DFT results

compound & space group & system & expt. & functional & remark & result \\
\hline
In$_{4}$NAs$_{3}$ & Amm2 & arsenic-site germanium ($\mathrm{Ge_{As}}$) (site 1 of 2), 1/12 substitution & - & SOGGA & - & density of states within about 0.4 eV of the Fermi energy 0.230 states/eV per atom \\
MgCd$_{3}$Te$_{4}$ & I-42m & neutral cadmium monovacancy ($\mathrm{V_{Cd}}$) (site 2 of 2), relative to the pure elements, supercell of 32 atoms & - & AM05 & doubtful: it includes the strain energy of another functional's geometry & formation energy 2.54 eV \\
CoO$_{8}$Cl$_{2}$ & R-3 & sheet, thickness 1 layer & - & HISS & - & ionization energy 10.35 eV \\
CsBH$_{4}$ & - & (001) film, film thickness ~14 Å, plane indexed on the ordered lattice, Br replacing the outermost H atoms & - & GGA-PBEsol & - & height difference Δz between the highest and lowest atoms 14.23 Å; nearest-neighbour distance from a substitution site to the rest of the slab 1.988 Å \\
HfNb$_{2}$Ti$_{3}$C$_{6}$ & C2/m & neutral carbon monovacancy ($\mathrm{V_{C}}$) (site 2 of 2), relative to the pure elements, supercell of 36 atoms & - & HSE & doubtful: it includes the strain energy of another functional's geometry & formation energy 0.57 eV \\
SrPtGa$_{3}$ & Cmcm & (100) facet, thickness t = 9.4 Å & - & r²SCAN & doubtful & density of states within about 0.2 eV of the Fermi energy 0.384 states/eV per atom \\
Ag$_{7}$Al$_{3}$ & P1 & neutral silver monovacancy ($\mathrm{V_{Ag}}$) (site 5 of 7), 30-atom supercell, Al-rich conditions & - & GGA-PBEsol & - & formation energy 0.80 eV \\
Cd$_{2}$SSe & Pmmn & - & - & rMS-RPBEl & doubtful: it includes the strain energy of another functional's geometry & E$_{form}$ -0.40 eV per atom \\
MnGa$_{4}$ & R-3m & manganese-site hafnium ($\mathrm{Hf_{Mn}}$), 1/6 substitution & - & GGA-PBEsol & - & substitution energy E$_{sub}$ 1.24 eV \\
CuCoNiO4 & Imma & Cl substituting for O (next to 1 Co, 1 Cu and 2 Ni), 1 in 16 & - & r2SCAN+rVV10 & doubtful: the cells may be in different spin or electronic states, so their differences needn't come from the stated change & max. atomic spin moment m$_{s}$ 1.210 Bohr magnetons \\
Ti$_{4}$MnRh$_{3}$ & P4/mmm & (110) facet, thickness t = 4.2 Å & - & r²SCAN & - & E$_{vac}$ − E$_{F}$ 4.24 eV \\
WMo & Fd-3m & (111) facet, thickness t = 3.6 Å & - & LDA & doubtful: it includes the strain energy of another functional's geometry & surface energy per unit area 4.10 J/m² \\
Sc8Te & P-62m & (10-10) surface, 7.2 Å film & - & LDA & - & E$_{vac}$ − E$_{F}$ 2.76 eV \\
SrCa$_{3}$Y$_{2}$O$_{6}$ & Cm & - & - & GGA-PBEsol & - & calculated band-gap energy 0.00 eV \\
Sc$_{3}$Rh$_{2}$PdGa$_{3}$ & P31m & neutral rhodium on the gallium site ($\mathrm{Rh_{Ga}}$), cell size N$_{atoms}$ = 27 & - & GGA-PBEsol & - & density of states within about 0.4 eV of the Fermi energy 0.631 states/eV per atom \\
Ti$_{2}$MoAu & P4/mmm & (110) facet, thickness t = 6.8 Å & - & r2SCAN+SOC & - & density of states within about 0.2 eV of the Fermi energy 0.896 states/eV per atom \\
RhNiCu$_{2}$ & I-4m2 & - & - & r²SCAN & - & polycrystalline longitudinal sound velocity 5.381 km s⁻¹; polycrystalline transverse sound velocity 2.638 km s⁻¹; θ$_{D}$ from the mean sound velocity 386.0 K \\
Pd$_{3}$Au$_{3}$Ga$_{2}$ & P-62m & - & - & r2SCAN+rVV10 & - & density of states within about 0.4 eV of the Fermi energy 0.364 states/eV per atom \\
Cu$_{2}$Ti$_{3}$CrS$_{8}$ & R-3m & neutral copper on the titanium site ($\mathrm{Cu_{Ti}}$), cell size N$_{atoms}$ = 28 & - & r²SCAN & not the ground state & average outward displacement of the defect's nearest neighbors -0.004 Å; maximum host-atom displacement Δr$_{max}$ 0.078 Å \\
SrGe$_{2}$ & R-3m & (11-20) facet, thickness t = 6.2 Å & - & PBEsol+D3(BJ) & doubtful: it includes the strain energy of another functional's geometry & surface energy per unit area 0.97 J/m² \\
TaW$_{3}$Nb & Fmm2 & - & - & PBEsol+DMFT & - & largest local d moment surviving at long times in the paramagnet 0.079 Bohr magnetons; instantaneous d-shell moment (maximum over sites) 1.710 Bohr magnetons; quasiparticle mass renormalisation 1.020 \\
HfTa2Pt2S10 & P-1 & Cl substituting for S (next to 1 Hf and 2 Ta), 1 in 20 & - & rev-vdW-DF2 & doubtful: it includes the strain energy of another functional's geometry & substitution energy E$_{sub}$ -0.09 eV \\
YInBi2 & - & (110) film, about 9 Å thick, with Lu for the outermost Y & - & LDA & doubtful & density of states within about 0.2 eV of the Fermi energy 0.508 states/eV per atom \\
EuPdP & P6$_{3}$/mmc & - & - & HSE & - & calculated band-gap energy 0.00 eV \\
In$_{7}$GaP$_{4}$As$_{4}$ & Pmm2 & arsenic-site selenium ($\mathrm{Se_{As}}$) (next to 4 In), 1/8 substitution & - & PBEsol+D3 & doubtful: it includes the strain energy of another functional's geometry & substitution energy E$_{sub}$ -0.23 eV \\
YbPb$_{3}$ & - & (111) film, about 8 Å thick, with indium in place of the outermost lead & - & GGA-PBEsol & doubtful: the average over energy may be far from the value at the Fermi level itself, and can even change the other way & density of states within about 0.2 eV of the Fermi energy 1.183 states/eV per atom \\
La$_{2}$Cu$_{3}$ZnAl$_{4}$ & P-4m2 & neutral lanthanum monovacancy ($\mathrm{V_{La}}$), relative to the pure elements, supercell of 30 atoms & - & PET-MAD-S 1.6 (machine-learned potential) & - & formation energy 4.19 eV \\
YRh$_{2}$Zn$_{2}$ & P4/mbm & - & - & MACE-MPA-0 (machine-learned potential) & - & E$_{form}$ -0.51 eV per atom \\
SrMnSi & P4/nmm & (100) surface, 5.9 Å film & - & HSE & - & calculated band-gap energy 0.00 eV \\
scheelite-type CaMoO4 & I41/a & Ir substituting for Ca, 1 in 8 & undoped CaMoO4 (tetragonal scheelite, I41/a): band gap = 4.5 eV (single crystal, optical absorption) & LDA & doubtful & calculated largest eigenvalue gap in the neighborhood of the Fermi level 0.607 eV \\
UAl$_{3}$ & Pm-3m & neutral aluminum monovacancy ($\mathrm{V_{Al}}$), 32-atom supercell, U-rich conditions & - & LDA & doubtful: it includes the strain energy of another functional's geometry & formation energy 2.38 eV \\
Fe$_{2}$Co$_{5}$Ge & Pbam & - & - & r²SCAN & doubtful: it relaxed to a cell whose proportions differ from the given one's by over 8% & volume per atom 11.4 Å^3/atom \\